First-principles data

| formula | space group | case | theory | result | expt. |
|---|---|---|---|---|---|
| wurtzite copper(I) chloride | P6₃mc | - | RPBE | elastic constant C33 63.71 GPa; elastic constant C44 9.40 GPa; Poisson's ratio (Hill average) 0.371; longitudinal speed of sound in a polycrystal 3.686 km/s; transverse speed of sound in a polycrystal 1.669 km/s; elastic Debye temperature 201.6 K | CuCl (sphalerite, F-43m): Debye temperature 240 K (300 K); CuCl (zincblende, F-43m): Poisson's ratio 0.396 (Hill average from single-crystal stiffnesses, ultrasonic pulse), longitudinal speed of sound 3.512 km/s (Hill average from single-crystal stiffnesses, ultrasonic pulse), transverse speed of sound 1.456 km/s (Hill average from single-crystal stiffnesses, ultrasonic pulse) |
| wurtzite cadmium telluride | - | - | PBEsol | elastic constant C33 71.53 GPa; elastic constant C44 11.80 GPa; Poisson's ratio (Hill average) 0.352; longitudinal speed of sound in a polycrystal 3.219 km/s; transverse speed of sound in a polycrystal 1.540 km/s; elastic Debye temperature 158.8 K | CdTe (F-43m): Poisson's ratio 0.4, Debye temperature 160 K (calorimetric, limit T to 0 K); CdTe (zincblende, F-43m): longitudinal speed of sound 3.4 km/s (300 K), transverse speed of sound 1.7 km/s (300 K) |
| K₂Ca₂AsBi | P4mm | in the unit cell of K₂Ca₂AsSb | LDA | elastic constant C33 40.44 GPa; elastic constant C44 6.70 GPa; Poisson's ratio (Hill average) 0.300; longitudinal speed of sound in a polycrystal 3.263 km/s; transverse speed of sound in a polycrystal 1.744 km/s; elastic Debye temperature 179.4 K | - |
| Ga₂AlSbAs₂ | I4̄m2 | - | PBEsol | elastic constant C33 95.04 GPa; elastic constant C44 46.06 GPa; Poisson's ratio (Hill average) 0.257; Vickers hardness (empirical estimate) 5.560 GPa; longitudinal speed of sound in a polycrystal 4.782 km/s; transverse speed of sound in a polycrystal 2.737 km/s | - |
| wurtzite AlP | P63mc | - | r2SCAN+D3(BJ) | elastic constant C33 189.2 GPa; elastic constant C44 40.79 GPa; Poisson's ratio (Hill average) 0.272; Vickers hardness (empirical estimate) 7.534 GPa; longitudinal speed of sound in a polycrystal 8.203 km/s; transverse speed of sound in a polycrystal 4.593 km/s | AlP (zincblende, F-43m): Knoop hardness 500 kgf/mm², or 4.9 GPa |
| CsBa₂AsBr₂ | P6̄m2 | - | r2SCAN | elastic constant C33 41.45 GPa; elastic constant C44 11.66 GPa | - |
| BaCaTi₂O₆ (barium calcium titanium oxide) | P4mm | - | PBE | elastic constant C33 39.69 GPa; Poisson's ratio (Hill average) 0.287; longitudinal speed of sound in a polycrystal 4.995 km/s; transverse speed of sound in a polycrystal 2.731 km/s; elastic Debye temperature 385.4 K | - |
| Cu₂ScGaO₄ (copper scandium gallium oxide) | P3̄m1 | - | PBE | elastic constant C33 395.6 GPa; elastic constant C44 24.09 GPa; Poisson's ratio (Hill average) 0.342; longitudinal speed of sound in a polycrystal 6.275 km/s; transverse speed of sound in a polycrystal 3.072 km/s; elastic Debye temperature 445.0 K | - |
| cadmoselite (cadmium selenide) | - | - | LDA | elastic constant C33 92.15 GPa; elastic constant C44 12.87 GPa; Poisson's ratio (Hill average) 0.387; longitudinal speed of sound in a polycrystal 3.727 km/s; transverse speed of sound in a polycrystal 1.598 km/s; elastic Debye temperature 178.2 K | C33 84.3 GPa, C44 13.17 GPa (hexagonal, single crystal, constant electric field), Poisson's ratio 0.37, longitudinal speed of sound 3.68 km/s (polycrystal, 295 K, ultrasonic pulse-echo), transverse speed of sound 1.54 km/s (single crystal, 300 K, piezoelectrically active shear mode), Debye temperature 180 K |
| GeZrN₂ | R3̄m | - | optB88-vdW | elastic constant C33 308.2 GPa; elastic constant C44 73.92 GPa; Poisson's ratio (Hill average) 0.241; longitudinal speed of sound in a polycrystal 6.875 km/s; transverse speed of sound in a polycrystal 4.014 km/s; elastic Debye temperature 558.8 K | - |
| BaCaHf2O6 | P4/mmm | - | LDA | elastic constant C33 395.5 GPa; elastic constant C44 62.37 GPa; Poisson's ratio (Hill average) 0.281; longitudinal speed of sound in a polycrystal 6.392 km/s; transverse speed of sound in a polycrystal 3.531 km/s; elastic Debye temperature 491.3 K | - |
| GaCu₂InO₄ (gallium copper indium oxide) | P3̄m1 | - | PBE | elastic constant C33 368.9 GPa; elastic constant C44 23.65 GPa; Poisson's ratio (Hill average) 0.355; longitudinal speed of sound in a polycrystal 5.522 km/s; transverse speed of sound in a polycrystal 2.615 km/s; elastic Debye temperature 374.5 K | - |
| MgPbN₂ (magnesium lead nitride) | R3̄m | - | PBEsol | elastic constant C33 273.5 GPa; elastic constant C44 79.96 GPa; Poisson's ratio (Hill average) 0.227; longitudinal speed of sound in a polycrystal 5.524 km/s; transverse speed of sound in a polycrystal 3.284 km/s; elastic Debye temperature 468.3 K | - |
| rhombohedral CsGeCl3 | R3m | on the lattice of CsGeBr3 | PBEsol | elastic constant C33 9.64 GPa; elastic constant C44 7.09 GPa; Poisson's ratio (Hill average) 0.121; longitudinal speed of sound in a polycrystal 1.908 km/s; transverse speed of sound in a polycrystal 1.253 km/s; elastic Debye temperature 127.5 K | - |
| CuH | P63mc | - | PBE | elastic constant C33 172.8 GPa; elastic constant C44 36.38 GPa; Poisson's ratio (Hill average) 0.361; longitudinal speed of sound in a polycrystal 4.875 km/s; transverse speed of sound in a polycrystal 2.271 km/s; elastic Debye temperature 381.2 K | - |
| Ruddlesden-Popper strontium orthotitanate | - | - | PBEsol | elastic constant C33 250.2 GPa; elastic constant C44 69.67 GPa | - |
| NbSi₃C₄ | P4̄m2 | - | GFN1-xTB (tight binding) | elastic constant C33 264.5 GPa; elastic constant C44 83.73 GPa; Poisson's ratio (Hill average) 0.294; longitudinal speed of sound in a polycrystal 8.436 km/s; transverse speed of sound in a polycrystal 4.559 km/s; elastic Debye temperature 662.5 K | - |
| Mg₂STe | P3m1 | - | PBEsol | elastic constant C33 64.71 GPa; elastic constant C44 11.99 GPa; Poisson's ratio (Hill average) 0.358; longitudinal speed of sound in a polycrystal 4.443 km/s; transverse speed of sound in a polycrystal 2.091 km/s; elastic Debye temperature 232.2 K | - |
| wurtzite zinc selenide | P6₃mc | - | PBEsol | elastic constant C33 123.1 GPa; elastic constant C44 23.27 GPa | - |
| GeSb₂S₄ | R3m | - | rVV10 | elastic constant C33 42.90 GPa; elastic constant C44 24.69 GPa; Poisson's ratio (Hill average) 0.256 | - |
| B4 magnesium sulfide | - | - | PBEsol | elastic constant C33 69.80 GPa; elastic constant C44 17.80 GPa; Poisson's ratio (Hill average) 0.362; longitudinal speed of sound in a polycrystal 6.204 km/s; transverse speed of sound in a polycrystal 2.885 km/s; elastic Debye temperature 339.6 K | - |
| CdZnSe2 | R3m | - | PBEsol | elastic constant C33 102.6 GPa; elastic constant C44 17.59 GPa; Poisson's ratio (Hill average) 0.341; longitudinal speed of sound in a polycrystal 3.900 km/s; transverse speed of sound in a polycrystal 1.914 km/s; elastic Debye temperature 218.2 K | - |
| In3PSb2 | P3m1 | - | PBEsol | elastic constant C33 90.80 GPa; elastic constant C44 20.01 GPa; Poisson's ratio (Hill average) 0.301; Vickers hardness (empirical estimate) 3.342 GPa; longitudinal speed of sound in a polycrystal 3.773 km/s; transverse speed of sound in a polycrystal 2.015 km/s | - |
| indium monotelluride | P6₃/mmc | - | PBE+D3(BJ) | elastic constant C33 35.25 GPa; elastic constant C44 8.83 GPa; Poisson's ratio (Hill average) 0.265 | - |
| SiGe | P3m1 | - | GFN1-xTB (tight binding) | elastic constant C33 146.9 GPa; elastic constant C44 31.79 GPa | - |
| Al2PAs | R3m | - | LDA | elastic constant C33 159.6 GPa; elastic constant C44 38.81 GPa | - |
| GaAlP₂ (gallium aluminum phosphide) | R3m | - | LDA | elastic constant C33 191.7 GPa; elastic constant C44 42.91 GPa | - |
| SnGeSe₄ | P3̄m1 | - | PBE+D3(BJ) | elastic constant C33 29.48 GPa; elastic constant C44 10.16 GPa; Poisson's ratio (Hill average) 0.286 | - |
| W₃MoO₁₂ (tungsten molybdenum oxide) | P4/mmm | - | LDA | elastic constant C33 661.7 GPa; elastic constant C44 67.39 GPa | - |
| Ta-Cu compound TaCu | P4/mmm | - | PBE | elastic constant C33 235.8 GPa; elastic constant C44 100.7 GPa | - |
| thallium gallium diselenide | I4/mcm | - | PBEsol | elastic constant C33 91.96 GPa; elastic constant C44 14.85 GPa; Poisson's ratio (Hill average) 0.287; longitudinal speed of sound in a polycrystal 2.778 km/s; transverse speed of sound in a polycrystal 1.518 km/s; elastic Debye temperature 171.7 K | - |
| w-boron nitride | - | - | LDA | elastic constant C33 1099 GPa; elastic constant C44 346.0 GPa | - |